Calculated properties

Within SevenNet-l3i5+D3(BJ) (machine-learned potential), HgZn7S6Se2 (Cm) is found to have a lowest optical phonon frequency at Γ (imaginary shown as negative) of 25.34 cm⁻¹.

orthorhombic cobalt arsenide CoAs₂ (Pnnm) was studied in PET-OMat-S (machine-learned potential), where its volume per atom equals 15.6 Å^3/atom. In the lab, CoAs2 (P21/c) shows a volume of 15.42 Å³/atom (diffraction).

Cs4CdAsP (R3m) was studied in HSE06@PBE, where its calculated Eg (direct) equals 1.520 eV.

A 2D form of Bi₂Te₂Se was studied in revPBE, where its E_vac − E_CBM equals 4.05 eV.